Calculated properties

We ran HSEsol on Rb2SeI6 in Fm-3m and found that its isotropic Poisson ratio (VRH) is 0.292, its aggregate compressional wave velocity V$_P$ is 2.115 km s⁻¹, its v$_t$ (polycrystal) is 1.145 km s⁻¹ and its Debye temperature Θ$_D$ from the average sound velocity is 111.4 K. We ran vdW-DF-cx on NiGeO$_3$ in Cmcm, #63 and found that its D(E) averaged from about 0.2 eV below to about 0.2 eV above E$_F$ is 0.119 states/eV per atom, its spin polarisation near the Fermi level is -99.99 % and its maximum atom-resolved spin moment is 1.551 μ_B. We ran DFT-PBEsol on Ni$_2$ZnSn$_4$ in R$\bar{3}$m, #166 and found that its softest optical mode frequency at q = 0 (negative if unstable) is 65.93 cm-1. When Nb$_4$Pd$_4$Si$_3$Ge in Pm, #6 (ε_[010] = -3.6%, uniaxial) is calculated with DFT-r2SCAN, the calculated E$_{gap}$ is 0.00 eV. We ran SevenNet-0 (machine-learned potential) on CuBiO$_2$ in Immm, #71 and found that its cell volume per atom is 16.9 Å^3/atom. When Ta$_5$Al$_2$C$_3$ in R$\bar{3}$m, #166 is calculated with PET-OMat-S (machine-learned potential), the cell volume per atom is 13.9 Å^3/atom. We ran DFT-PBEsol on ZnSe in P63mc (-2.4% uniaxial strain along [11-20], other dimensions held) (remark: without LO-TO splitting) and found that its top zone-centre optical mode is 252 cm-1. Experiment gives unstrained ZnSe (zinc blende, F-43m) a highest zone-centre phonon of 205 cm⁻¹ (powder, 300 K, Raman scattering). When BaAuF5 in P-1 is calculated with DFT-PBEsol (remark: doubtful), the m$_h$* (harmonic average over directions) is 1.041 m0. We ran DFT-r2SCAN on Na$_5$NpO$_6$ in C2/m, #12 (+0.75% (100) biaxial strain) and found that its largest O–ligand distance in the first coordination shell is 2.047 angstrom and its lattice strain perpendicular to the (100) planes is -0.372 %. When SrCuSF in P4/nmm, #129 is calculated with MGGAC, the effective mass of electrons is 0.40 m0. When SnGe$_6$Se$_3$Te$_4$ in R3m, #160 is calculated with r²SCAN+rVV10, the calculated E$_{gap}$ is 0.26 eV. We ran DFT-PBEsol on cesium silver bismuth bromide in Fm$\bar{3}$m, #225 (+1% (111) biaxial strain) and found that its direction-averaged optical dielectric constant is 5.433, its directionally averaged long-wavelength refractive index is 2.331 and its birefringence n$_∥$ − n$_⊥$ relative to the optic axis is -0.004.